Computed values

Q: What does MACE-MPA-0 (machine-learned potential) give for neutral antisite Al on the P sublattice (Al_P) (site 3 of 3) in Al₈P₃As₂Sb₃ [P3m1] (48-atom host supercell, chemical potentials taken from the elemental phases)?
A: The formation energy is 2.57 eV.

Task: estimate the EAM (force field) result for the (001) surface of Pd [Fm-3m] (13.7 Å film).
Answer: surface energy 1.63 J/m2
Experiment gives Pd (fcc, Fm-3m) a mean surface energy of 2.1 J/m².

Q: What does GGA-PBE give for a (112̄0) slab of Ru₂Ni₂SiGe [P3m1] (film 4.1 angstroms in thickness)?
A: The mean distance to the nearest neighbour is 2.425 Å, the distance between the film's outermost nuclei is 2.489 Å and the shortest distance between two atoms is 2.325 Å.

Q: What does PBE+D3+SOC give for a two-dimensional structure of ordered Sn₀.₅Ge₀.₅Se₂?
A: The electron affinity is 5.39 eV.

Task: estimate the PBE+D3(BJ) result for a neutral Te interstitial (Teᵢ) in MoSeTe [P6̄m2] (24-atom supercell).
Answer: largest shift of a host atom 2.899 Å

Task: estimate the PET-OMat-S (machine-learned potential) result for neutral antisite Hf on the Ti sublattice (Hf_Ti) in ordered Hf₀.₅Ti₀.₅C [R3̄m] (28-atom host supercell, chemical potentials taken from the elemental phases).
Answer: formation energy -0.20 eV

Task: estimate the GGA-PBEsol result for the (110) surface of L10 CoPt [P4/mmm] (9.4 Å film) (remark: doubtful).
Answer: spin polarisation near the Fermi level -66.69 %

Q: What does GGA-PBE give for a (112̄0) slab of ordered Ta₀.₅Nb₁.₅Mo [P3̄m1] (film 6.8 angstroms in thickness)?
A: The density of states within about 0.2 eV of the Fermi level is 1.012 states/eV per atom.

Q: What does GGA-PBE give for a (010) slab of ordered Ta₀.₂₅Nb₀.₇₅O₂ [Cmmm] (film 10.5 angstroms in thickness)?
A: The work function is 3.77 eV.

Task: estimate the optB88-vdW result for Bi on the Si site (Bi_Si) in Hf₂CSi [Pmn2₁] (1 of 8 replaced).
Answer: density of states within about 0.4 eV of the Fermi level 0.468 states/eV per atom

Task: estimate the PET-OMAD-S (machine-learned potential) result for Rb₂PtCl₃Br₃ [R3m].
Answer: volume 29.3 Å³/atom

Task: estimate the PW91 result for a (100) slab of ThCr2Si2-type BaPd₂As₂ (film 6.8 angstroms in thickness) (remark: doubtful: it includes the strain energy of another functional's geometry).
Answer: surface energy 0.77 J/m2

Task: estimate the PBE0 result for NaLi₂Ga₃S₃Se₃ [P31m] (remark: doubtful: it includes the strain energy of another functional's geometry).
Answer: energy of mixing from LiGaSSe and NaGaSSe in the P3m1 structure 12.99 meV/atom

Task: estimate the PW91 result for a neutral Pt interstitial (Ptᵢ) in ordered Pt₂Ge₁.₅Si₁.₅ [P6̄m2] (30-atom supercell).
Answer: density of states within about 0.4 eV of the Fermi level 0.334 states/eV per atom

Task: estimate the r²SCAN result for the (110) surface of NiSi2 [Fm-3m] (7.7 Å film).
Answer: work function 4.63 eV
Measurements on NiSi2 (Fm-3m) find a work function of 5.03 eV.

Task: estimate the PBE+D3(BJ) result for InTe [P6₃/mmc] (remark: doubtful: the gap is so narrow that the bands may be inverted).
Answer: hole mass (harmonic mean over directions) 0.096 m_e
Experimentally, InTe (tetragonal, I4/mcm) has a hole mass of 0.26 m_e.

Q: What does HSE06@PBE give for a sheet of BiSbI6 [R3] (1 layer)?
A: The ionization energy is 6.59 eV.

Task: estimate the GFN1-xTB (tight binding) result for Ge.
Answer: volume 24.4 Å³/atom
In the lab, it shows a volume of 22.64 Å³/atom (298 K, diffraction).

Q: What does PBE0@PBE give for a (010) slab of ordered Ga₀.₇₅Al₀.₂₅As [Cm] (film 4.0 angstroms in thickness)?
A: The calculated band gap is 3.23 eV.
Measurements on Ga0.75Al0.25As (alloy, F-43m) find a band gap of 1.81 eV (film, 300 K, direct, reflectivity).

Q: What does GGA-PBEsol give for TiSiC₂ [R3m]?
A: The elastic constant C13 is 101.6 GPa, the elastic constant C33 is 372.1 GPa, the elastic constant C44 is 24.11 GPa and the Poisson's ratio (Hill average) is 0.347.

Task: estimate the r2SCAN+D4 result for a two-dimensional structure of In₂GaS₄ [P3m1] (1 layer thick) (remark: doubtful).
Answer: work function 4.02 eV

Task: estimate the GGA-PBE result for a (010) slab of ordered AlP₀.₅As₀.₅ [Cm] (film 6.0 angstroms in thickness).
Answer: ionization energy 5.46 eV

Task: estimate the GGA-PBEsol result for B on the C site (B_C) (site 2 of 2) in HfTa₂C₃ [Immm] (16.7% B-doped).
Answer: density of states within about 0.4 eV of the Fermi level 0.271 states/eV per atom

Task: estimate the GGA-PBE result for the (010) surface of In2GaAsSb2 [Imm2] (13.5 Å film).
Answer: work function 4.49 eV